When Li1 Na1 Te1 (Pnma) is calculated with optB86b-vdW, the volume per atom is 24.3 Å3/atom. In the lab, it shows a volume of 25.07 Å³/atom (diffraction).

When Be2 C2 Nb1 (P-3m1) is calculated with r²SCAN, the volume per atom is 8.6 Å3/atom.